crystal, space group, system, method, calculated smallest direct gap [eV], lab value
InNbC2, "P63mc, #186", -, PBEsol+SOC, 1.170, -
2H-CuAlO2, P63/mmc, "-4.5% uniaxial strain along [0001], other dimensions held", DFT-PBEsol, 2.493, -
KLaF4, P-6m2, -, hybrid DFT (HSE06), 7.916, -
GaSBr, "Pmmn, #59", -1.2% uniaxial strain along [010], HSE06@PBE, 2.216, -
scheelite-type NaReO4, -, on the lattice of AgReO4, RPBE, 3.837, -
Ge4SSe2Te, "Pm, #6", "+2% uniaxial strain along [100], other dimensions held", GLLB-SC, 1.339, -
Bi3AsSe6, -, "sheet, +1.2% uniaxial strain along a shortest lattice vector", PBE0@PBE, 2.221, -
Ca2Mg4SbBi3, P3m1, on the lattice of Ca2Mg4AsBi3, hybrid DFT (HSE06), 1.567, -
MgGeN2, P3m1, +1.5% uniaxial strain along [0001], HSE06@PBE, 1.481, "MgGeN2 (Pna21): band gap 4.28 eV (film, optical transmittance)"
MgZnO2, "P3m1, #156", at 16 GPa, GW (G0W0@PBE), 4.106, "MgZnO2 (alloy, P63mc): band gap 4.5 eV (film)"
Sr2InTaO6, "I4/m, #87", -, HSE06@PBE, 6.055, "Sr2InTaO6 (P21/c): band gap 3.84 eV (powder, diffuse reflectance)"
AlGaO3, "R3c, #161", -, PBE0@PBE, 6.113, "AlGaO3 (alloy, R-3c): band gap 6.45 eV (film, XPS energy-loss onset)"